Simulation summary

At the PBEsol+D3(BJ) level, HgTe (P4_2/mnm) (+1.5% biaxial strain parallel to (001)) (remark: without LO-TO splitting) shows a highest zone-center phonon of 147 cm⁻¹. When HgTe (zinc blende, F-43m) is measured, the highest zone-centre phonon is 116 cm⁻¹ (film, 1.5 K, resonant Raman scattering).
At the MACE-MPA-0 (machine-learned potential) level, Ti6Ga2C (P-62m) (remark: without LO-TO splitting) shows a highest zone-center phonon of 240 cm⁻¹.
According to r2SCAN, Sn5S2Se2Te (R3m) (-1.2% biaxial strain parallel to (10-10)) (remark: doubtful: differences from other cells or methods may come from unequal k-meshes, smearings or other settings; without LO-TO splitting) has a highest zone-center phonon of 210 cm⁻¹.
At the BLYP level, ZnLa2Si (Fm-3m) (remark: without LO-TO splitting) shows a highest zone-center phonon of 183 cm⁻¹.
According to HSE06, TaRu3Ge2 (P4/mmm) (+1.6% uniaxial strain along [001]) (remark: without LO-TO splitting) has a highest zone-center phonon of 253 cm⁻¹.
According to r2SCAN, CsAgMgTe2 (I-4m2) (+3% uniaxial strain along [100], other dimensions held) (remark: without LO-TO splitting) has a highest zone-center phonon of 242 cm⁻¹.
According to r²SCAN+D3(BJ), GaInO3 (Cmc2_1) (remark: without LO-TO splitting) has a highest zone-center phonon of 725 cm⁻¹.
At the PBEsol level, rock-salt NaF (Fm-3m) (-1.5% biaxial strain in the (111) plane) (remark: doubtful; without LO-TO splitting) shows a highest zone-center phonon of 264 cm⁻¹. As measured, unstrained NaF (Fm-3m) has a highest zone-centre phonon of 250.5 cm⁻¹.
At the SevenNet-0+D3(BJ) (machine-learned potential) level, TaNb2S6H3 (Cm) (remark: without LO-TO splitting) shows a highest zone-center phonon of 2030 cm⁻¹.
At the PBEsol level, EuMg2As2 (P-3m1) (remark: without LO-TO splitting) shows a highest zone-center phonon of 272 cm⁻¹.
According to r2SCAN, GaIn5N6 (C222) (remark: without LO-TO splitting) has a highest zone-center phonon of 617 cm⁻¹.
According to vdW-DF-C09, KSr2SbO (P4/mmm) (remark: without LO-TO splitting) has a highest zone-center phonon of 364 cm⁻¹.